{"formula": "Ga₃CrTe₅", "sg": "P3m1, trigonal", "xc": "r²SCAN+rVV10", "remark": "the magnetic order is undecided", "largest atomic moment [μB]": 3.19, "magnetisation [T]": 0.13, "lead of parallel spins over the best other order [meV per magnetic atom]": 0.0}
{"formula": "Na₂RuVO₆", "sg": "P1, triclinic", "xc": "r2SCAN", "largest atomic moment [μB]": 1.20, "magnetisation [T]": 0.00, "lead of parallel spins over the best other order [meV per magnetic atom]": -96}
{"formula": "MnTcO₃", "sg": "R3c, rhombohedral", "xc": "r²SCAN+U+rVV10", "largest atomic moment [μB]": 4.09, "magnetisation [T]": 0.00, "lead of parallel spins over the best other order [meV per magnetic atom]": -173}
{"formula": "NaAgHgCl₅", "sg": "Cc, monoclinic", "xc": "r²SCAN+rVV10", "largest atomic moment [μB]": 0.22, "magnetisation [T]": 0.00, "lead of parallel spins over the best other order [meV per magnetic atom]": -13}
{"formula": "MnTl₂Bi₂", "sg": "Ibam, orthorhombic", "xc": "r2SCAN", "largest atomic moment [μB]": 4.10, "magnetisation [T]": 0.00, "size of the spin polarisation at Fermi level [%]": 0.0, "lead of parallel spins over the best other order [meV per magnetic atom]": -32}
{"formula": "CuTiF₆", "sg": "P1̄, triclinic", "xc": "r²SCAN+U", "largest atomic moment [μB]": 0.80, "magnetisation [T]": 0.00, "lead of parallel spins over the best other order [meV per magnetic atom]": -2}
{"formula": "Ru₂FeGa", "sg": "Fm3̄m, cubic", "xc": "r2SCAN", "largest atomic moment [μB]": 3.10, "magnetisation [T]": 0.00, "size of the spin polarisation at Fermi level [%]": 0.0, "lead of parallel spins over the best other order [meV per magnetic atom]": -44}
{"formula": "Fe3Sn", "sg": "Fm-3m", "xc": "PBE", "largest atomic moment [μB]": 2.62, "magnetisation [T]": 1.39, "size of the spin polarisation at Fermi level [%]": 41, "lead of parallel spins over the best other order [meV per magnetic atom]": 89, "observed": "Fe3Sn (P63/mmc): ordered moment = 2.27 μB (single crystal, for Fe, 2 K, SQUID saturation magnetisation per Fe), saturation magnetisation = 1.48 T (300 K)"}